zinc-blende CdS (F-43m) by r2SCAN+rVV10 => bulk modulus 63 GPa [measured: CdS (P63mc): bulk modulus 62 GPa]